Calculated properties

zircon-type HfSiO4 by Slack's formula on r2SCAN's elastic constants -> κL (Slack, 300 K) 14.5 W m-1 K-1; vs expt.: thermal conductivity = 13.3 W/(m K) (polycrystal, 97.6% dense, 303 K, laser flash and hot disk)